Relaxed structures from a DFT study of interstitial Ti in La2O3 (Ia-3)

They can include metastable forms and reference structures, such as a clean host or a free molecule. Learned potentials proposed many of the starting structures, and made any amorphous part.

A periodic cell (La32O48Ti, atomic moments summing to 1.3 μB), relaxed in r2SCAN:
81
Lattice="0 0 -11.3787 0 11.3787 0 11.3787 0 0" pbc="T T T"
La 2.844 8.862 -11.368
La 5.675 0.011 -11.294
La 2.705 3.062 -11.302
La 11.346 5.665 -11.324
La 5.613 6.092 -11.304
La 8.839 2.556 -11.234
O 7.113 4.139 -10.377
O 1.623 7.138 -10.187
O 9.821 9.921 -10.192
O 3.972 1.361 -10.101
O 4.303 4.459 -9.991
O 10.392 1.454 -9.853
O 1.204 4.122 -9.856
O 6.973 7.362 -9.898
O 4.568 9.77 -9.909
O 9.931 6.919 -9.792
O 1.474 10.165 -9.787
O 7.178 1.169 -9.726
La 5.64 2.792 -8.784
La 0.01 8.509 -8.832
La 8.265 5.631 -8.627
La 2.548 5.69 -8.541
La 3.125 11.32 -8.472
La 8.901 11.362 -8.503
La 11.357 2.901 -8.191
La 5.745 8.55 -8.192
O 4.263 6.85 -7.33
O 7.187 10.214 -7.251
O 1.45 1.145 -7.24
O 6.862 4.109 -7.218
O 9.913 4.601 -7.195
O 4.499 1.556 -7.107
O 1.199 7.246 -7.149
O 10.242 9.776 -7.107
O 7.33 7.153 -6.87
O 9.793 1.475 -6.833
O 1.603 4.246 -6.839
O 4.155 9.884 -6.807
La 5.728 5.741 -5.752
La 11.376 0.006 -5.671
La 2.81 2.511 -5.699
La 8.568 3.222 -5.716
La 11.369 5.699 -5.658
La 2.859 8.195 -5.688
La 8.562 8.838 -5.665
La 5.714 11.369 -5.698
O 4.117 4.251 -4.573
O 7.306 1.483 -4.521
O 9.787 7.146 -4.472
O 1.59 9.901 -4.536
O 4.551 7.294 -4.259
O 1.171 1.575 -4.228
O 10.21 4.11 -4.212
O 7.175 4.59 -4.23
O 6.892 9.837 -4.222
O 4.237 1.134 -4.138
O 1.487 6.833 -4.081
O 9.914 10.236 -4.035
La 5.718 2.896 -3.393
La 0.005 8.502 -3.15
La 3.15 5.666 -2.86
La 2.534 11.377 -2.856
La 8.257 0.047 -2.842
La 8.778 5.658 -2.766
La 5.68 8.634 -2.568
La 0.011 2.857 -2.546
O 1.47 4.493 -1.57
O 7.132 7.067 -1.585
O 9.931 1.169 -1.546
O 4.401 3.844 -1.481
O 1.189 9.751 -1.467
O 4.242 10.278 -1.544
O 10.205 7.266 -1.446
O 6.78 1.937 -1.313
O 4.032 7.202 -1.278
O 1.555 1.407 -1.188
O 9.867 4.217 -1.2
O 7.288 10.07 -1.159
Ti 5.919 3.42 -0.415
La 8.588 8.296 -0.019
La 0.035 11.309 -0.002

A periodic cell (La32O48Ti, atomic moments summing to 1.8 μB), relaxed in r2SCAN with forces of up to 0.12 eV/Å left:
81
Lattice="0 0 -11.3787 0 11.3787 0 11.3787 0 0" pbc="T T T"
La 5.677 0.01 -11.364
La 8.531 2.513 -11.375
La 5.725 5.683 -11.374
La 11.373 5.641 -11.347
La 2.895 8.862 -11.349
O 4.089 1.463 -10.187
O 7.292 4.225 -10.197
O 1.603 7.136 -10.199
O 9.794 9.902 -10.107
O 10.196 1.571 -9.927
O 1.189 4.079 -9.927
O 6.869 7.267 -9.917
O 4.537 9.799 -9.883
O 7.157 1.147 -9.76
O 4.232 4.537 -9.787
O 9.935 6.825 -9.803
O 1.482 10.225 -9.843
La 5.687 2.839 -8.854
La 0.047 8.552 -8.903
La 2.535 5.674 -8.54
La 8.242 5.694 -8.525
La 3.141 11.343 -8.491
La 8.841 11.364 -8.529
La 0.008 2.829 -8.257
La 5.714 8.525 -8.23
O 1.472 1.223 -7.284
O 9.953 4.492 -7.26
O 4.22 6.855 -7.284
O 7.169 10.198 -7.259
O 4.55 1.583 -7.137
O 6.863 4.077 -7.143
O 1.04 7.255 -7.043
O 10.22 9.578 -7.032
O 9.779 1.449 -6.893
O 1.653 4.202 -6.886
O 7.239 7.111 -6.846
O 4.201 9.927 -6.816
La 5.731 0.034 -5.67
La 0.019 0.123 -5.699
La 2.897 2.517 -5.692
La 8.531 3.141 -5.688
La 5.694 5.642 -5.689
La 2.994 8.228 -5.683
Ti 0.101 8.579 -5.703
La 0.093 5.502 -5.62
La 8.393 8.827 -5.648
O 9.996 7.241 -4.725
O 7.326 1.449 -4.499
O 4.096 4.232 -4.505
O 1.451 9.843 -4.515
O 1.201 1.609 -4.233
O 10.2 4.06 -4.201
O 1.453 6.966 -4.155
O 4.596 7.248 -4.209
O 6.823 9.818 -4.163
O 9.966 10.13 -4.216
O 4.256 1.159 -4.089
O 7.166 4.524 -4.102
La 5.724 2.829 -3.146
La 8.89 5.67 -2.851
La 11.311 8.622 -2.872
La 2.528 11.359 -2.853
La 3.173 5.714 -2.836
La 8.284 11.3 -2.771
La 0.019 2.83 -2.494
La 5.7 8.531 -2.473
O 9.926 1.217 -1.597
O 1.47 4.539 -1.596
O 7.196 6.833 -1.596
O 4.233 10.229 -1.573
O 4.544 4.105 -1.462
O 6.865 1.564 -1.447
O 10.219 7.127 -1.441
O 1.288 9.812 -1.416
O 1.61 1.449 -1.197
O 9.769 4.219 -1.174
O 4.124 7.135 -1.151
O 7.203 9.905 -1.096
La 2.866 3.15 -0.006
La 8.583 8.237 -0.023
La 11.338 11.339 -0.033

A periodic cell (La32O48Ti, atomic moments summing to 1.8 μB), relaxed in r2SCAN with forces of up to 0.13 eV/Å left:
81
Lattice="0 0 -11.3787 0 11.3787 0 11.3787 0 0" pbc="T T T"
La 5.733 0.008 -11.364
La 8.52 2.533 -11.357
La 11.375 5.689 -11.357
O 4.138 1.518 -10.261
O 7.242 4.222 -10.208
O 1.588 7.143 -10.222
O 9.777 9.916 -10.225
O 10.223 1.58 -9.919
O 1.146 4.086 -9.891
O 4.221 4.578 -9.88
O 6.847 7.287 -9.929
O 4.52 9.793 -9.938
O 1.429 10.209 -9.862
O 7.139 1.176 -9.753
O 9.921 6.864 -9.786
La 5.614 2.903 -8.8
La 0.017 8.537 -8.847
La 3.148 0.021 -8.718
La 8.204 5.68 -8.553
La 8.847 11.371 -8.555
La 2.553 5.654 -8.506
La 11.365 2.832 -8.197
La 5.676 8.53 -8.242
O 9.915 4.506 -7.315
O 4.223 6.932 -7.29
O 7.161 10.157 -7.312
O 6.91 4.068 -7.156
O 1.146 7.257 -7.153
O 1.568 0.936 -7.081
O 4.409 1.403 -7.086
O 10.197 9.8 -7.137
O 9.764 1.482 -6.883
O 1.444 4.24 -6.866
O 7.272 7.125 -6.886
O 3.934 9.979 -6.915
La 2.917 2.796 -5.761
La 8.533 3.185 -5.683
La 5.656 5.64 -5.749
La 11.339 5.713 -5.712
La 2.875 8.148 -5.667
La 8.541 8.798 -5.706
Ti 2.978 11.336 -5.68
La 5.861 11.362 -5.695
La 11.221 0.066 -5.616
O 1.617 10.047 -4.692
O 7.319 1.447 -4.495
O 9.78 7.136 -4.518
O 4.124 4.259 -4.425
O 4.15 1.159 -4.259
O 1.227 1.591 -4.227
O 10.223 4.103 -4.228
O 4.544 7.212 -4.227
O 6.938 9.769 -4.236
O 7.137 4.482 -4.094
O 1.457 6.863 -4.109
O 9.919 10.173 -4.052
La 5.673 2.823 -3.18
La 11.372 8.514 -3.169
La 3.179 5.706 -2.814
La 8.839 5.68 -2.842
La 8.228 11.361 -2.805
La 2.545 0.007 -2.745
La 5.664 8.568 -2.573
La 0.025 2.853 -2.529
O 9.925 1.179 -1.6
O 1.449 4.54 -1.575
O 7.153 6.874 -1.612
O 6.857 1.59 -1.454
O 4.545 4.104 -1.476
O 10.235 7.281 -1.476
O 1.178 9.779 -1.505
O 4.243 10.249 -1.528
O 4.117 7.174 -1.176
O 7.28 9.921 -1.157
O 1.575 1.465 -1.117
O 9.777 4.233 -1.149
La 2.845 3.208 -0.008
La 5.702 5.693 -0.025
La 8.535 8.204 -0.016
La 2.843 8.826 -0.009
La 11.342 11.368 -0.023

A periodic cell (La32O48Ti, charge +3, atomic moments summing to 0.8 μB), relaxed in r2SCAN with forces of up to 0.11 eV/Å left:
81
Lattice="0 0 -11.3787 0 11.3787 0 11.3787 0 0" pbc="T T T"
O 1.56 7.158 -10.265
O 9.826 9.962 -10.317
O 4.079 1.43 -10.204
O 1.249 4.079 -9.975
O 7.588 4.119 -9.982
O 4.257 4.6 -9.876
O 6.894 7.252 -9.94
O 4.503 9.745 -9.919
O 1.449 10.251 -9.857
O 9.88 2.069 -9.814
O 9.948 6.913 -9.807
O 7.208 1.431 -9.507
La 0.036 8.563 -8.899
La 5.438 2.846 -8.826
Ti 8.53 2.834 -8.563
La 2.532 5.723 -8.602
La 8.773 11.184 -8.575
La 8.3 5.858 -8.536
La 3.151 11.304 -8.521
La 0.243 2.806 -8.284
La 5.65 8.467 -8.217
O 9.86 4.233 -7.59
O 7.183 3.587 -7.294
O 4.237 6.773 -7.264
O 7.12 10.123 -7.313
O 1.432 1.051 -7.244
O 1.181 7.278 -7.202
O 10.175 9.776 -7.176
O 9.507 1.529 -7.118
O 4.433 1.566 -7.142
O 1.611 4.219 -6.912
O 4.125 9.873 -6.856
O 7.237 7.074 -6.8
La 2.809 2.478 -5.656
La 0.045 5.693 -5.742
La 2.853 8.181 -5.715
La 8.505 8.829 -5.681
La 11.352 11.313 -5.69
La 5.704 11.372 -5.725
La 5.656 5.671 -5.643
La 8.617 3.053 -5.465
O 9.833 7.136 -4.614
O 1.546 9.899 -4.582
O 7.297 1.401 -4.461
O 4.092 4.191 -4.536
O 10.322 4.149 -4.265
O 4.562 7.206 -4.254
O 1.102 1.534 -4.249
O 1.462 6.801 -4.181
O 6.834 9.778 -4.236
O 4.207 1.122 -4.143
O 7.162 4.465 -4.141
O 9.898 10.18 -4.115
La 5.645 2.791 -3.193
La 0.002 8.5 -3.213
La 3.172 5.67 -2.858
La 8.88 5.739 -2.914
La 2.508 11.357 -2.881
La 8.186 11.295 -2.827
La 0.039 2.858 -2.542
La 5.684 8.526 -2.53
O 9.905 1.185 -1.596
O 1.475 4.526 -1.594
O 7.168 6.853 -1.625
O 4.224 10.227 -1.565
O 6.74 1.501 -1.467
O 4.583 4.118 -1.489
O 10.229 7.254 -1.5
O 1.117 9.822 -1.485
O 9.766 4.253 -1.276
O 1.597 1.462 -1.201
O 4.14 7.127 -1.156
O 7.231 9.896 -1.131
La 8.451 2.599 -0.274
La 2.88 3.173 -0.081
La 5.707 5.724 -0.053
La 8.557 8.208 -0.059
La 0.036 11.364 -0.093
La 11.362 5.658 -0.011
La 2.831 8.847 -0.028
La 5.633 11.325 -0.002

A periodic cell (La32O48Ti, charge +4), relaxed in HSE06:
81
Lattice="0 0 -11.3787 0 11.3787 0 11.3787 0 0" pbc="T T T"
O 7.233 4.209 -10.267
O 4.165 1.465 -10.249
O 1.551 7.208 -10.205
O 9.763 9.886 -10.135
O 7.216 1.212 -9.857
O 1.092 4.151 -9.938
O 6.803 7.247 -9.913
O 4.546 9.799 -9.932
O 4.173 4.509 -9.81
O 9.853 6.739 -9.843
O 10.773 1.159 -9.641
O 1.353 10.384 -9.59
La 5.675 2.901 -8.901
La 11.305 8.24 -8.9
La 2.528 5.685 -8.543
La 8.116 5.682 -8.543
Ti 0.278 11.373 -8.54
La 3.466 11.37 -8.543
La 8.617 11.37 -8.543
La 11.304 3.126 -8.185
La 5.673 8.464 -8.186
O 1.356 0.983 -7.492
O 10.773 10.205 -7.443
O 4.174 6.855 -7.273
O 4.545 1.565 -7.154
O 6.802 4.115 -7.172
O 9.853 4.626 -7.239
O 7.216 10.152 -7.228
O 1.09 7.215 -7.146
O 9.769 1.477 -6.952
O 1.552 4.159 -6.882
O 7.233 7.157 -6.819
O 4.168 9.9 -6.835
La 2.897 2.545 -5.67
La 8.467 3.189 -5.694
La 5.636 5.689 -5.684
La 2.796 8.226 -5.698
La 11.359 5.676 -5.614
La 8.416 8.785 -5.585
La 5.682 11.368 -5.632
La 11.254 0.124 -5.393
O 7.259 1.442 -4.531
O 4.053 4.204 -4.549
O 9.767 7.149 -4.531
O 1.502 9.979 -4.511
O 1.195 1.647 -4.256
O 10.167 4.078 -4.228
O 4.466 7.274 -4.237
O 6.84 9.733 -4.227
O 4.224 1.162 -4.119
O 7.104 4.528 -4.119
O 1.436 6.864 -4.104
O 9.851 10.19 -4.104
La 5.654 2.875 -3.182
La 11.364 8.481 -3.181
La 3.141 5.68 -2.853
La 8.805 5.684 -2.852
La 2.554 11.373 -2.853
La 8.129 11.371 -2.853
La 11.365 2.883 -2.525
La 5.653 8.49 -2.525
O 9.851 1.174 -1.601
O 1.434 4.501 -1.602
O 7.102 6.836 -1.587
O 4.224 10.203 -1.587
O 6.84 1.631 -1.479
O 4.467 4.091 -1.47
O 10.168 7.286 -1.476
O 1.195 9.717 -1.449
O 1.502 1.385 -1.193
O 9.767 4.214 -1.175
O 4.051 7.16 -1.16
O 7.258 9.922 -1.175
La 11.255 11.241 -0.311
La 8.415 2.58 -0.119
La 11.358 5.688 -0.09
La 5.68 11.375 -0.072
La 2.797 3.14 -0.01
La 5.633 5.675 -0.022
La 8.467 8.175 -0.012
La 2.899 8.82 -0.037

A periodic cell (La32O48Ti, charge +3, net moment 1 μB), relaxed in HSE06:
81
Lattice="0 0 -11.3787 0 11.3787 0 11.3787 0 0" pbc="T T T"
La 2.807 3.151 -11.377
La 8.488 8.19 -11.375
O 7.253 4.207 -10.251
O 4.137 1.465 -10.231
O 1.578 7.188 -10.205
O 9.784 9.918 -10.102
O 1.127 4.167 -9.928
O 6.815 7.264 -9.908
O 4.519 9.815 -9.91
O 7.195 1.211 -9.844
O 4.201 4.515 -9.806
O 9.867 6.765 -9.832
O 10.725 1.272 -9.736
O 1.307 10.334 -9.652
La 5.671 2.881 -8.887
La 11.344 8.288 -8.887
Ti 0.132 0.002 -8.533
La 3.322 0.001 -8.535
La 8.655 0 -8.535
La 2.545 5.689 -8.535
La 8.134 5.69 -8.535
La 11.344 3.092 -8.183
La 5.671 8.498 -8.183
O 1.309 1.047 -7.415
O 4.201 6.864 -7.264
O 10.725 10.107 -7.334
O 4.519 1.564 -7.16
O 6.816 4.115 -7.162
O 9.866 4.614 -7.237
O 7.195 10.168 -7.226
O 1.127 7.213 -7.142
O 9.787 1.461 -6.97
O 1.578 4.192 -6.865
O 7.253 7.172 -6.819
O 4.137 9.914 -6.839
La 2.882 2.539 -5.679
La 8.488 3.189 -5.695
La 5.657 5.701 -5.678
La 2.807 8.229 -5.692
La 5.674 11.375 -5.655
La 11.369 5.687 -5.625
La 8.463 8.825 -5.613
La 11.294 0.117 -5.413
O 7.267 1.449 -4.538
O 4.074 4.212 -4.543
O 9.775 7.158 -4.528
O 1.534 9.973 -4.495
O 1.214 1.654 -4.226
O 10.184 4.084 -4.227
O 4.485 7.281 -4.226
O 6.855 9.744 -4.231
O 4.24 1.167 -4.115
O 7.128 4.531 -4.115
O 1.446 6.863 -4.099
O 9.866 10.199 -4.084
La 5.67 2.873 -3.18
La 11.375 8.494 -3.175
La 2.569 0.001 -2.846
La 8.138 0 -2.846
La 3.159 5.689 -2.846
La 8.825 5.689 -2.845
La 11.375 2.886 -2.515
La 5.669 8.506 -2.512
O 9.866 1.18 -1.607
O 1.445 4.516 -1.593
O 7.127 6.848 -1.577
O 4.239 10.213 -1.575
O 6.856 1.635 -1.46
O 4.485 4.098 -1.466
O 10.184 7.294 -1.464
O 1.214 9.725 -1.464
O 1.534 1.406 -1.195
O 9.775 4.22 -1.162
O 7.267 9.93 -1.154
O 4.073 7.167 -1.149
La 11.295 11.263 -0.277
La 8.463 2.554 -0.077
La 11.369 5.693 -0.065
La 5.674 0.004 -0.035
La 5.657 5.678 -0.014
La 2.882 8.84 -0.013

A periodic cell (La32O48Ti, charge +2, net moment 2 μB), relaxed in HSE06:
81
Lattice="0 0 -11.3787 0 11.3787 0 11.3787 0 0" pbc="T T T"
La 8.509 8.206 -11.365
O 4.119 1.479 -10.238
O 7.272 4.209 -10.233
O 1.585 7.179 -10.207
O 9.816 9.96 -10.085
O 1.14 4.152 -9.933
O 6.835 7.269 -9.916
O 4.517 9.805 -9.922
O 7.122 1.21 -9.84
O 10.432 1.399 -9.825
O 4.213 4.539 -9.812
O 9.885 6.8 -9.823
O 1.343 10.337 -9.642
La 5.659 2.889 -8.883
La 11.348 8.367 -8.868
La 3.292 0.003 -8.536
Ti 11.361 0.005 -8.531
La 2.529 5.686 -8.533
La 8.161 5.694 -8.534
La 8.592 11.375 -8.536
La 11.354 3.014 -8.201
La 5.666 8.494 -8.188
O 1.347 1.046 -7.42
O 4.211 6.846 -7.263
O 6.842 4.106 -7.156
O 9.883 4.575 -7.248
O 10.434 9.982 -7.244
O 7.121 10.173 -7.224
O 4.524 1.57 -7.148
O 1.144 7.232 -7.138
O 9.821 1.416 -6.992
O 1.582 4.203 -6.857
O 7.268 7.17 -6.832
O 4.116 9.899 -6.836
La 2.872 2.532 -5.688
La 8.513 3.173 -5.698
La 5.682 5.694 -5.682
La 11.372 5.688 -5.65
La 2.824 8.21 -5.68
La 8.534 8.866 -5.679
La 5.655 11.353 -5.639
La 11.319 0.066 -5.496
O 7.274 1.445 -4.552
O 4.09 4.21 -4.542
O 9.783 7.16 -4.531
O 1.555 9.944 -4.507
O 1.201 1.637 -4.233
O 10.196 4.089 -4.233
O 4.515 7.271 -4.221
O 6.88 9.755 -4.231
O 4.233 1.171 -4.095
O 7.153 4.525 -4.122
O 1.454 6.848 -4.098
O 9.893 10.2 -4.079
La 5.695 2.864 -3.178
La 0.005 8.499 -3.171
La 8.164 0.002 -2.847
La 3.176 5.693 -2.843
La 8.846 5.685 -2.843
La 2.544 11.376 -2.847
La 11.377 2.875 -2.52
La 5.686 8.519 -2.515
O 9.892 1.174 -1.609
O 1.454 4.526 -1.597
O 7.152 6.86 -1.576
O 4.232 10.213 -1.59
O 6.875 1.62 -1.461
O 4.51 4.104 -1.472
O 10.191 7.293 -1.46
O 1.196 9.745 -1.457
O 1.559 1.436 -1.188
O 9.789 4.218 -1.154
O 4.094 7.169 -1.144
O 7.275 9.932 -1.145
La 11.323 11.318 -0.19
La 5.661 0.02 -0.045
La 8.53 2.513 -0.018
La 2.821 3.17 -0.004
La 5.689 5.678 -0.017
La 11.377 5.699 -0.046
La 2.868 8.845 -0.012

A periodic cell (La32O48Ti, charge +1, net moment 3 μB), relaxed in HSE06:
81
Lattice="0 0 -11.3787 0 11.3787 0 11.3787 0 0" pbc="T T T"
La 11.358 0.006 -11.375
La 0.007 5.693 -11.358
La 5.695 11.371 -11.372
O 7.244 4.228 -10.259
O 4.107 1.478 -10.224
O 1.596 7.147 -10.204
O 9.7 9.864 -10.06
O 10.204 1.595 -9.92
O 1.167 4.108 -9.904
O 7.006 7.366 -9.864
O 4.483 9.796 -9.937
O 7.13 1.205 -9.798
O 4.232 4.555 -9.81
O 1.46 10.258 -9.822
O 9.863 7.006 -9.7
La 5.663 2.855 -8.877
La 0.119 8.541 -8.832
La 3.168 0.022 -8.549
La 8.831 0.118 -8.524
La 8.234 5.568 -8.542
La 2.521 5.665 -8.517
Ti 8.533 8.533 -8.533
La 0.025 2.832 -8.189
La 5.57 8.525 -8.235
O 7.202 10.06 -7.366
O 1.457 1.132 -7.257
O 9.937 4.482 -7.269
O 4.522 1.579 -7.162
O 4.23 6.808 -7.245
O 10.06 9.699 -7.203
O 6.862 4.092 -7.147
O 1.206 7.269 -7.13
O 7.368 7.202 -7.006
O 4.093 9.919 -6.862
O 9.822 1.459 -6.808
O 1.582 4.209 -6.843
La 2.843 2.497 -5.685
La 8.549 3.166 -5.665
La 5.71 5.681 -5.692
La 11.372 5.695 -5.695
La 2.856 8.188 -5.663
La 5.681 11.373 -5.708
La 11.374 11.357 -5.68
La 8.525 8.831 -5.569
O 7.257 1.457 -4.556
O 4.135 4.227 -4.55
O 9.798 7.129 -4.482
O 1.581 9.903 -4.522
O 1.14 1.553 -4.227
O 10.225 4.106 -4.21
O 4.557 7.258 -4.231
O 6.809 9.822 -4.229
O 4.228 1.139 -4.133
O 7.162 4.522 -4.107
O 1.478 6.842 -4.106
O 9.92 10.203 -4.092
La 5.685 2.842 -3.191
La 0.022 8.517 -3.167
La 8.189 0.025 -2.855
La 2.497 0.003 -2.842
La 3.193 5.684 -2.846
La 8.878 5.663 -2.833
La 0.004 2.846 -2.497
La 5.666 8.548 -2.521
O 9.905 1.166 -1.58
O 1.461 4.549 -1.554
O 7.147 6.863 -1.596
O 4.211 10.224 -1.582
O 6.841 1.582 -1.478
O 4.549 4.134 -1.461
O 10.258 7.244 -1.459
O 1.133 9.808 -1.458
O 4.108 7.162 -1.167
O 7.269 9.937 -1.206
O 1.555 1.46 -1.139
O 9.81 4.23 -1.133
La 8.541 8.236 -0.119
La 8.517 2.521 -0.023
La 2.846 3.19 -0.003
La 5.693 5.709 -0.008
La 2.833 8.878 -0.026

A periodic cell (La32O48Ti, net moment 2 μB), relaxed in HSE06:
81
Lattice="0 0 -11.3787 0 11.3787 0 11.3787 0 0" pbc="T T T"
La 5.715 0.005 -11.365
La 8.581 2.573 -11.338
La 11.308 5.619 -11.285
O 7.156 4.214 -10.293
O 4.114 1.47 -10.227
O 1.585 7.136 -10.184
O 9.712 9.857 -10.066
O 10.247 1.497 -9.916
O 1.25 4.083 -9.898
O 7.005 7.34 -9.87
O 4.487 9.788 -9.94
O 7.143 1.213 -9.785
O 4.229 4.564 -9.811
O 1.476 10.245 -9.83
O 9.854 7.061 -9.66
La 5.66 2.863 -8.887
La 0.129 8.545 -8.832
La 3.163 0.025 -8.554
La 8.286 5.509 -8.606
La 8.836 0.102 -8.532
La 2.529 5.663 -8.521
Ti 8.521 8.534 -8.536
La 11.338 2.893 -8.244
La 5.587 8.525 -8.238
O 1.45 1.129 -7.275
O 7.198 10.061 -7.341
O 4.511 1.58 -7.162
O 6.866 4.082 -7.16
O 9.924 4.519 -7.166
O 4.239 6.813 -7.246
O 10.057 9.685 -7.197
O 1.211 7.277 -7.119
O 7.398 7.209 -7.001
O 4.094 9.922 -6.861
O 9.807 1.468 -6.813
O 1.571 4.221 -6.848
La 5.681 0.002 -5.708
La 2.825 2.502 -5.707
La 8.554 3.178 -5.662
La 5.727 5.684 -5.711
La 11.376 5.693 -5.68
La 2.861 8.191 -5.662
La 11.373 11.371 -5.7
La 8.519 8.84 -5.559
O 4.127 4.232 -4.563
O 7.25 1.462 -4.545
O 9.805 7.144 -4.475
O 1.578 9.905 -4.528
O 1.141 1.55 -4.243
O 10.232 4.11 -4.208
O 4.564 7.26 -4.235
O 6.802 9.833 -4.22
O 4.223 1.144 -4.136
O 7.156 4.529 -4.114
O 1.486 6.855 -4.092
O 9.924 10.216 -4.084
La 5.684 2.847 -3.189
La 0.018 8.511 -3.153
La 2.5 -0.001 -2.848
La 8.191 0.049 -2.837
La 3.179 5.68 -2.842
La 8.876 5.669 -2.834
La 0.003 2.845 -2.508
La 5.663 8.553 -2.52
O 9.916 1.165 -1.571
O 1.456 4.518 -1.554
O 7.136 6.872 -1.599
O 4.214 10.227 -1.581
O 6.837 1.595 -1.473
O 4.541 4.141 -1.476
O 1.147 9.792 -1.466
O 10.236 7.239 -1.442
O 1.565 1.445 -1.152
O 9.797 4.213 -1.225
O 4.094 7.166 -1.179
O 7.271 9.946 -1.208
La 8.535 8.243 -0.108
La 2.849 3.186 -0.011
La 5.683 5.71 -0.007
La 2.829 8.862 -0.024
La 11.361 11.37 -0.001

A periodic cell (La32O48Ti, charge +4), relaxed in DD-RSH-CAM:
81
Lattice="0 0 -11.3787 0 11.3787 0 11.3787 0 0" pbc="T T T"
O 7.221 4.212 -10.267
O 4.183 1.466 -10.247
O 1.548 7.205 -10.201
O 9.771 9.892 -10.138
O 7.23 1.211 -9.858
O 1.09 4.154 -9.931
O 6.808 7.246 -9.913
O 4.543 9.801 -9.932
O 4.177 4.509 -9.813
O 9.856 6.749 -9.84
O 10.792 1.144 -9.619
O 1.357 10.392 -9.581
La 5.678 2.901 -8.9
La 11.309 8.245 -8.909
La 2.527 5.679 -8.541
La 8.118 5.684 -8.543
Ti 0.297 11.373 -8.54
La 3.476 11.373 -8.542
La 8.634 11.37 -8.544
La 11.311 3.121 -8.176
La 5.681 8.465 -8.182
O 1.359 0.974 -7.499
O 10.792 10.221 -7.464
O 4.176 6.857 -7.276
O 4.545 1.562 -7.152
O 6.81 4.118 -7.173
O 9.855 4.615 -7.245
O 1.092 7.213 -7.155
O 7.231 10.155 -7.224
O 9.776 1.472 -6.949
O 1.546 4.159 -6.88
O 7.22 7.151 -6.816
O 4.18 9.898 -6.84
La 2.895 2.539 -5.672
La 8.472 3.189 -5.695
La 5.627 5.68 -5.688
La 2.798 8.22 -5.701
La 11.348 5.687 -5.624
La 8.389 8.777 -5.57
La 5.676 11.372 -5.632
La 11.265 0.108 -5.402
O 7.253 1.441 -4.527
O 4.047 4.198 -4.545
O 9.764 7.152 -4.523
O 1.502 9.974 -4.501
O 1.19 1.636 -4.262
O 10.168 4.088 -4.231
O 4.464 7.265 -4.238
O 6.833 9.74 -4.221
O 4.22 1.164 -4.122
O 7.102 4.522 -4.124
O 1.428 6.867 -4.111
O 9.849 10.191 -4.119
La 5.649 2.874 -3.185
La 11.362 8.482 -3.18
La 3.138 5.684 -2.853
La 8.807 5.68 -2.853
La 2.551 11.37 -2.854
La 8.131 11.372 -2.852
La 11.36 2.883 -2.524
La 5.647 8.491 -2.522
O 9.851 1.172 -1.586
O 1.43 4.497 -1.597
O 7.102 6.843 -1.585
O 4.22 10.201 -1.582
O 6.831 1.625 -1.485
O 4.461 4.099 -1.468
O 10.166 7.276 -1.477
O 1.188 9.73 -1.442
O 1.504 1.39 -1.207
O 9.764 4.213 -1.18
O 4.049 7.166 -1.16
O 7.253 9.922 -1.181
La 11.266 11.258 -0.3
La 8.389 2.586 -0.138
La 11.35 5.68 -0.084
La 5.679 11.369 -0.074
La 2.796 3.143 -0.001
La 5.632 5.683 -0.022
La 8.471 8.177 -0.01
La 2.893 8.823 -0.037

A periodic cell (La32O48Ti, charge +3, net moment 1 μB), relaxed in DD-RSH-CAM:
81
Lattice="0 0 -11.3787 0 11.3787 0 11.3787 0 0" pbc="T T T"
La 8.489 8.186 -11.374
O 7.247 4.209 -10.25
O 4.144 1.467 -10.23
O 1.575 7.188 -10.204
O 9.788 9.927 -10.095
O 1.129 4.17 -9.926
O 6.82 7.263 -9.905
O 4.516 9.817 -9.911
O 7.202 1.213 -9.845
O 4.201 4.514 -9.807
O 9.868 6.774 -9.829
O 10.733 1.268 -9.728
O 1.314 10.339 -9.649
La 5.67 2.883 -8.892
La 11.351 8.293 -8.891
Ti 0.136 0.002 -8.533
La 3.328 0.001 -8.535
La 8.652 0 -8.535
La 2.54 5.689 -8.535
La 8.133 5.69 -8.535
La 11.351 3.087 -8.178
La 5.67 8.496 -8.178
O 1.316 1.042 -7.418
O 4.2 6.864 -7.263
O 10.733 10.111 -7.342
O 4.516 1.562 -7.159
O 6.821 4.116 -7.164
O 9.868 4.605 -7.24
O 7.202 10.166 -7.225
O 1.129 7.21 -7.144
O 9.792 1.452 -6.977
O 1.575 4.192 -6.865
O 7.247 7.17 -6.82
O 4.144 9.913 -6.84
La 5.671 -0.001 -5.654
La 2.879 2.534 -5.677
La 8.489 3.193 -5.695
La 5.656 5.696 -5.679
La 2.809 8.221 -5.692
La 11.365 5.69 -5.628
La 8.449 8.823 -5.599
La 11.302 0.102 -5.418
O 7.265 1.449 -4.534
O 4.073 4.209 -4.541
O 9.775 7.159 -4.523
O 1.535 9.967 -4.487
O 1.21 1.646 -4.231
O 10.182 4.09 -4.228
O 4.484 7.274 -4.224
O 6.853 9.748 -4.228
O 4.237 1.167 -4.118
O 7.127 4.526 -4.118
O 1.443 6.865 -4.102
O 9.866 10.197 -4.089
La 5.667 2.873 -3.187
La 11.376 8.491 -3.176
La 2.564 0.001 -2.846
La 8.136 0 -2.846
La 3.162 5.689 -2.846
La 8.827 5.689 -2.845
La 11.375 2.888 -2.515
La 5.666 8.506 -2.505
O 9.865 1.182 -1.602
O 1.443 4.515 -1.59
O 7.126 6.853 -1.573
O 4.237 10.212 -1.572
O 6.853 1.632 -1.464
O 4.484 4.105 -1.467
O 10.181 7.289 -1.463
O 1.21 9.732 -1.46
O 1.534 1.412 -1.203
O 9.775 4.22 -1.167
O 4.073 7.17 -1.151
O 7.264 9.93 -1.158
La 11.302 11.277 -0.272
La 8.448 2.556 -0.091
La 11.365 5.689 -0.063
La 5.671 0.001 -0.037
La 2.809 3.159 0.001
La 5.656 5.683 -0.012
La 2.879 8.844 -0.014
